- AgAuO (Cmme, #67): DFT (PBEsol) calculated density 10.38 g/cm^3, mean nearest-neighbor separation 2.034 Å, cell length a 6.359 Å, b lattice parameter 7.607 Å, unit-cell parameter c 4.243 Å, mean Ag-site bond distance (CN = 2) 2.110 Å
- rock-salt InP (Fm-3m): DFT (PBEsol) mean atomic volume 20.3 A^3/atom; vs experiment: InP (F-43m): volume 25.27 Å³/atom (diffraction)
- Pd3Ni3GeSi2 (P-6), +0.5% biaxial strain in the (0001) plane: DFT (PBE) density of states N(E) averaged over approximately EF ± 0.2 eV 0.267 states/eV per atom, strain energy 0.069 meV per atom, mean biaxial stress (tension positive) 0.547 GPa
- Cd₆SeSTe₄ (P3, #143), -1.2% uniaxial strain parallel to [11̄00]: PBE0@PBE calculated band-gap energy 1.77 eV
- ZrN (P6₃/mmc, #194), biaxially strained by -3% in the (0001) plane: r2SCAN meta-GGA calculated band-gap energy 0.00 eV; vs experiment: unstrained ZrN (NaCl type, Fm-3m): band gap 0 eV (a metal, no gap)
- CdHg3SeTe3 (Pmm2): RPBE E_f -0.36 eV/atom
- ordered Ta₀.₂₅Nb₀.₇₅N (P6̄m2, #187), biaxially strained by +1.5% in the (0001) plane: DFT (PBEsol) (remark: doubtful) density of states N(E) averaged over approximately EF ± 0.2 eV 0.110 states/eV per atom
- Ba₂Zr₂Pt₃O₈ (I4/mmm, #139), in the unit cell of Ba₂Zr₂Ni₃O₈: DFT (PBE) density of states N(E) averaged over approximately EF ± 0.4 eV 0.416 states/eV per atom
- HfCo2Si2 (I4/mmm): r2SCAN meta-GGA density of states N(E) averaged over approximately EF ± 0.2 eV 0.413 states/eV per atom
- Ca₂AlTaO₆ (I4/m, #87), pressurized to 4 GPa: MACE-MPA-0 (machine-learned potential) mean atomic volume 11.2 A^3/atom
- Zn2SiO4 (I-42d), -2% biaxial strain in the (001) plane: DFT (PBE) cell length a 6.980 Å, unit-cell parameter c 6.692 Å, calculated density 4.540 g/cm^3, mean nearest-neighbor separation 1.746 Å, shortest center-to-vertex distance in the O coordination polyhedron 1.653 Å, d_max from O to its first coordination shell 1.653 Å; vs experiment: unstrained Zn2SiO4 (I-42d): a = 7.007, c = 6.464 Å (diffraction structure refinement); unstrained Zn2SiO4 (willemite, R-3): density 3.9 g/cm³
- WSbBi (Pmn2₁, #31): DFT (PBE) mean atomic volume 25.6 A^3/atom
- HfSnTe4 (I-4), +2.4% biaxial strain in the (001) plane, other dimensions held: DFT (PBEsol) calculated minimum direct energy gap 0.505 eV
- ZnTe (R3m, #160): PET-OMat-S (machine-learned potential) mean atomic volume 29.5 A^3/atom; vs experiment: ZnTe (F-43m): volume 28.22 Å³/atom (diffraction)
- TiSn₂Si₃O₁₂ (P2, #3), biaxially strained by -1% in the (100) plane: DFT (PBEsol) d_max from Ti to its first coordination shell 1.806 Å, strain component in the direction normal to (100) 0.335 %
- IrCo₃Si₄ (R3, #146), sheared by +4.5% between the [0001] and [11̄00] axes: r2SCAN meta-GGA mean nearest-neighbor separation 2.308 Å, shortest center-to-vertex distance in the Co coordination polyhedron 2.275 Å, d_max from Co to its first coordination shell 2.835 Å
- alpha-LiGaO₂ (R3̄m, #166), +1.2% uniaxial strain parallel to [112̄0]: r2SCAN meta-GGA calculated minimum direct energy gap 4.919 eV; vs experiment: unstrained LiGaO2 (orthorhombic, Pna21): band gap 5.6 eV
- TaMoN2 (P-3m1): DFT (PBE) E_f -0.68 eV/atom
- HgGeSe₂ (Pmn2₁, #31), biaxially strained by +2.4% in the (001) plane: DFT (PBEsol) electron effective mass 0.24 m0
- HfZr2Nb2N5 (I4mm): DFT-LDA density of states N(E) averaged over approximately EF ± 0.2 eV 0.345 states/eV per atom
- TaZn₃ (Pm3̄m, #221): DFT (PBEsol) (remark: without LO-TO splitting) highest phonon wavenumber at q = 0 (without LO–TO splitting) 222 cm⁻¹
- orthorhombic perovskite KNbO₃: DFT (PBEsol) E_f -2.65 eV/atom; vs experiment: formation enthalpy -1336 kJ/mol (orthorhombic perovskite, powder, 298 K, oxide melt solution calorimetry with thermochemical cycle)
- LiAgClBr (P4/mmm, #123): PBE+D3 lowest ω_opt(Γ) (< 0 if imaginary) -120.4 cm⁻¹
- GaInAsSb (Pmm2, #25), under uniaxial strain of +2% in the [010] direction, other dimensions fixed: DFT (PBE) lowest ω_opt(Γ) (< 0 if imaginary) 51.44 cm⁻¹
- Sc₅InN₆ (Cmmm, #65), biaxially strained by +2% in the (100) plane: DFT (PBE) directional harmonic mean hole mass ⟨1/mh*⟩⁻¹ 0.350 m0, strain energy 10.20 meV per atom, mean biaxial stress (tension positive) 6.783 GPa
- HfZr₂Ti₃N₆ (C2/m, #12), (001) plane strained biaxially by -1.5%, remaining dimensions unchanged: PET-OMat-S (machine-learned potential) strain energy 9.843 meV per atom, mean biaxial stress (tension positive) -9.874 GPa
- Cr₂W₂O₉ (Fddd, #70): PBE+U mean atomic volume 13.7 A^3/atom
- Hg₃Cd₄SeTe₆ (Cm, #8): PBE+D3 E_f -0.29 eV/atom
- ordered Ge₀.₁Si₀.₉ (Imm2, #44): PBE0@PBE calculated minimum direct energy gap 1.979 eV
- GaBN2 (R3m), at 20 GPa: DFT-LDA mean atomic volume 7.9 A^3/atom
- Cs₂ZnSeSO₆ (R3̄m, #166), ordered R3̄m structure with 0% unlike-atom pairs: MACE-MPA-0 (machine-learned potential) E_f -1.53 eV/atom
- α-Si₃N₄, -1% uniaxial strain parallel to [112̄0]: GFN1-xTB (tight binding) mean atomic volume 11.4 A^3/atom; vs experiment: unstrained Si3N4 (P31c): volume 10.49 Å³/atom (diffraction)